Simulation summary

MnFeNi (space group Pmmm); DFT (r2SCAN); net spin moment: 2.02 μB per atom
ordered Mo$_{0.5}$W$_{0.5}$Si$_2$ (space group Cmmm, no. 65); DFT-PBEsol (remark: doubtful); DOS within ~0.2 eV of E$_F$: 0.086 states/eV per atom
alpha′-Ag$_3$In, Pb at the Ag position (Pb$_\text{Ag}$), on 1 of 24 sublattice sites; PET-OMAD-S (machine-learned potential); substitution energy: 0.70 eV
MgHgZnTe3 (space group Imm2), (100) surface, 8.9 Å film; DFT-PBE; electron affinity χ: 3.83 eV
ordered Hf$_{0.5}$Zr$_{0.5}$Se$_2$ (space group C2/m, no. 12), 2D sheet, 1 ML; PBE+D3(BJ); IP: 5.49 eV
WTiMoS6 (space group Cm), sheet, 2 layers; PBE+D3(BJ); average nearest-neighbor distance: 2.393 Å; thickness d from the bottommost to the topmost atom: 9.121 Å; average layer-to-layer distance: 5.922 Å
bcc Fe (space group Im-3m), (111) surface, 4.9 Å film; DFT-PBE; net spin moment: 2.70 μB per atom
ordered Ga$_{0.5}$Al$_{0.5}$P(11$\bar{2}$0) surface (space group P3m1, no. 156), thickness t = 9.7 Å; PET-OMat-S (machine-learned potential); surface energy: 0.74 J/m²
WMoAl10 (space group P312), neutral W-on-Al antisite (site 2 of 5), 36-atom cell, from the pure elements; DFT-PBE; ΔE$_f$: 0.97 eV
SbBr3 (space group C2/m), sheet, 1 layer; DFT (r2SCAN); electron affinity χ: 4.13 eV
HfSiO$_4$ (hafnium silicate) (space group Cmmm, no. 65), (010) slab, thickness t = 9.8 Å; HSE06@PBE; electron affinity χ: 4.96 eV
magnesium tantalum niobium oxide MgTaNbO$_6$ (space group P$\bar{4}$2$_1$m, no. 113), (100) slab, thickness t = 4.7 Å; DFT-PBEsol; electron affinity χ: 4.90 eV
ReSi₄V, (100)-oriented film, approximately 8 Å in thickness, {001}-oriented in the parent tetragonal frame, germanium in place of the outermost silicon; vdW-DF-cx; electron work function: 4.42 eV
GeSiN$_2$O (space group Cm, no. 8); DFT-PBEsol; unit cell dimension a: 5.637 Å; unit cell dimension b: 9.111 Å; unit-cell edge length c: 4.994 Å
lead magnesium molybdenum oxide Pb$_2$MgMoO$_6$ (space group I4/m, no. 87); DFT-PBEsol; frequency of the highest optical mode at Γ in the computed cell: 779.5 cm⁻¹
ordered HfMo$_{0.5}$W$_{0.5}$O$_5$ (space group Cm, no. 8); vdW-DF-cx (remark: doubtful: it includes the strain energy of another functional's geometry); mixing enthalpy with respect to Pm HfMoO$_5$ and Pm HfWO$_5$: 0.628 meV per atom
hexagonal-diamond Ge (space group P63/mmc), (11-20) surface, 12.0 Å film, hydrogen-capped; DFT-PBE; electron affinity χ: 3.48 eV
BaSrTi2O6 (space group Fm-3m); LAK; V/N: 12.8 Å³ per atom
ordered Sn$_{0.5}$Ge$_{0.5}$STe$_{0.75}$Se$_{0.25}$, 2D sheet; DFT-PBE; average nearest-neighbor distance: 2.604 Å; thickness d from the bottommost to the topmost atom: 3.662 Å; unit cell dimension a: 3.692 Å; unit cell dimension b: 13.14 Å; average distance from Se to its 3 nearest neighbors: 2.719 Å; average distance from Te to its 3 nearest neighbors: 2.841 Å
hafnium tin oxide HfSnO$_4$ (space group P$\bar{3}$m1, no. 164), N at the O position (N$_\text{O}$) (next to 3 Sn), on 1 of 16 sublattice sites; PBE+D3(BJ) (remark: doubtful); largest atomic spin magnetic moment: 0.522 Bohr magnetons
strontium magnesium copper antimonide SrMgCuSb$_2$ (space group P3m1, no. 156); PET-OMAD-S (machine-learned potential); V/N: 26.7 Å³ per atom
L12 PdCu$_3$ (space group Pm$\bar{3}$m, no. 221); DFT-PBE; DOS within ~0.4 eV of E$_F$: 0.367 states/eV per atom; G$_H$: 48.41 GPa; Young's modulus (Voigt–Reuss–Hill average): 131.0 GPa; elastic stiffness constant C$_{11}$: 184.9 GPa; elastic stiffness constant C$_{12}$: 130.6 GPa; elastic stiffness constant C$_{44}$: 71.24 GPa
MgCdZn3Se5 (space group Imm2); DFT-PBEsol; E$_{form}$: -0.74 eV/atom
kotulskite (palladium monotelluride) (space group P6$_3$/mmc, no. 194); MACE-MPA-0 (machine-learned potential); E$_{form}$: -0.38 eV/atom; vs experiment: formation enthalpy = -9 kcal/mol (298 K)
layered lithium niobite; r²SCAN+D3(BJ)-ATM; theoretical widest band gap in the vicinity of the Fermi level: 1.852 eV; theoretical energy of the lowest unoccupied state relative to the highest occupied state: 1.852 eV
Pt$_3$SSe$_5$, P at the S position (P$_\text{S}$) in a sheet, on 1 of 4 sublattice sites; DFT-PBEsol; unit cell dimension a: 6.376 Å; thickness d from the bottommost to the topmost atom: 2.665 Å; average nearest-neighbor distance at the 3-coordinate dopant site: 2.327 Å; relative variation of the area per atom: 0.549 %
vanadium aluminum carbide MAX phase (space group P6$_3$/mmc, no. 194), P at the C position (P$_\text{C}$), on 1 of 8 sublattice sites; DFT (r2SCAN); DOS within ~0.4 eV of E$_F$: 0.589 states/eV per atom
MnSb (manganese antimonide) (space group P6$_3$/mmc, no. 194); DFT-PBEsol; V/N: 18.8 Å³ per atom; vs experiment: volume = 21.57 Å³/atom (diffraction)
TlGaPAs(11$\bar{2}$0) surface (space group R3m, no. 160), thickness t = 4.1 Å; hybrid DFT (HSE06); electron affinity χ: 3.67 eV
MgCd3O4 (space group Cmc21); DFT-PBEsol; hole effective mass (harmonic mean over directions): 0.346 m_e
ordered Hf$_{0.5}$Ti$_{0.5}$O$_2$ (space group I$\bar{4}$m2, no. 119), N at the O position (N$_\text{O}$) (next to 1 Hf and 2 Ti), on 1 of 20 sublattice sites; DFT-PBE; total magnetic moment per cell: 1 Bohr magnetons; largest atomic spin magnetic moment: 0.553 Bohr magnetons
ZrSe$_2$ (zirconium diselenide), P at the Se position (P$_\text{Se}$) in a sheet, 12.5% P doping; RPBE; theoretical widest band gap in the vicinity of the Fermi level: 0.255 eV; theoretical energy of the lowest unoccupied state relative to the highest occupied state: 0.000 eV